At the DFT-PBEsol level, MoN<sub>4</sub>W<sub>2</sub>Zr in P3m1, No. 156 shows an energy of formation of -0.7 eV/atom.
At the DFT-PBEsol level, As<sub>2</sub>Ga<sub>3</sub>P in I-4m2, No. 119 (at the lattice parameters of Al<sub>3</sub>PAs<sub>2</sub>) shows a calculated band gap of 0.7 eV.
According to PBE+D3(BJ)-ATM+SOC, AlN<sub>2</sub>Y in P-6m2, No. 187 (remark: doubtful) has a hole mass (harmonic mean over directions) of 0.217 m_e.
According to DFT (r2SCAN), alpha-PbO2-type GeO2 in Pbcn has a mean electron mass of 0.25 m_e.
At the DFT-PBE level, titanium orthosilicate in Cmmm, No. 65 (-0.8% (001) biaxial strain) (remark: doubtful) shows a static permittivity of 159. In experiments on Ti0.5Si0.5O2 (alloy), the static permittivity is 23 (sol-gel film calcined at 600 C, 0.5 kHz to 13 MHz, approximate).
At the MS2 level, rutile hafnium(IV) oxide in P4<sub>2</sub>/mnm, No. 136 shows a calculated smallest direct gap of 3.999 eV. In the lab, HfO2 (monoclinic, P21/c) shows a smallest direct gap of 5.61 eV (powder, 300 K, diffuse reflectance).
At the PBE+D3 level, BiKO<sub>2</sub> in R-3m, No. 166 (pressure: 2.5 GPa) shows a volume of 17 Å³/atom. In experiments on BiKO2 (C2/c) at ambient pressure, the volume is 18.92 Å³/atom (diffraction).
At the DFT (r2SCAN) level, ordered Sn<sub>0.375</sub>Si<sub>0.625</sub> in Cmm2, No. 35 (remark: doubtful: the gap is so narrow that the bands may be crossed or inverted) shows a calculated band gap of 0.0 eV.
According to DFT-PBE, NaCl-type zirconium monophosphide has a calculated band gap of 0.0 eV.
According to DFT-PBEsol, AlN<sub>3</sub>ScY in P3m1, No. 156 (+1% (0001) biaxial strain) has a volume of 11 Å³/atom.
At the DFT-PBEsol level, YSc2AlN4 in I4/mmm (remark: without LO-TO splitting) shows a top optical phonon of 539 cm-1.
At the hybrid DFT (HSE06) level, SSeSn<sub>4</sub>Te<sub>2</sub> in Pm, No. 6 shows a calculated band gap of 1.0 eV.
At the GFN1-xTB (tight binding) level, ordered Si<sub>0.625</sub>Ge<sub>0.375</sub> in P-43m, No. 215 (-2.25% uniaxial deformation along [110]) (remark: without LO-TO splitting) shows a top optical phonon of 426 cm-1.
According to revPBE, TiCoNiSi3 in R3m (remark: doubtful: it includes the strain energy of another functional's geometry) has an energy of formation of -0.5 eV/atom.
According to SCAN, MgPd<sub>3</sub> in Pm-3m, No. 221 (at the lattice parameters of MgAg<sub>3</sub>) (remark: doubtful) has a mean Fermi velocity of 2.973 10⁵ m/s.
According to DFT (LDA), iron tribromide in R-3, No. 148 has a net moment of 0.0 μB/atom.
At the DFT (r2SCAN) level, N<sub>7</sub>Ti<sub>6</sub>Zr in C2/m, No. 12 (-1.6% (001) biaxial strain) shows a longest distance from Ti to its first shell of neighbours of 2.174 Å and a strain normal to the (001) plane of 1.051 %.
According to DFT-PBEsol, AgInPdTi in F-43m, No. 216 (pressure: 4 GPa) has a density of states at the Fermi level of 0.490 states/eV per atom and a mean Fermi velocity of 3.566 10⁵ m/s.
At the SCAN level, rock-salt tungsten mononitride (remark: doubtful) shows a mean Fermi velocity of 7.989 10⁵ m/s.
At the PET-OMAD-S (machine-learned potential) level, LaLi in Pm-3m, No. 221 (remark: without LO-TO splitting) shows a top optical phonon of 293 cm-1.
At the MACE-MPA-0 (machine-learned potential) level, BiINaY in P4/mmm, No. 123 shows an energy of formation of -1.0 eV/atom.
According to DFT-PBEsol, O<sub>7</sub>Sn<sub>2</sub>Sr<sub>3</sub> in I4/mmm, No. 139 has a calculated smallest direct gap of 2.635 eV.
At the DFT-PBEsol level, MoSi<sub>4</sub>Ti<sub>2</sub>Zr in Pm, No. 6 (remark: doubtful: it includes the strain energy of another functional's geometry) shows an energy of formation of -0.7 eV/atom.
According to DFT-PBEsol, Mn<sub>3</sub>Ni<sub>3</sub>Sn<sub>2</sub> in Amm2, No. 38 (+2.4% (001) biaxial strain) has a net moment of 1.0 μB/atom. When unstrained Ni1.5Mn1.5Sn (alloy, Fm-3m) is measured, the saturation moment per atom is 1 μB (3 K, SQUID M(H) extrapolated from 7 T to zero field).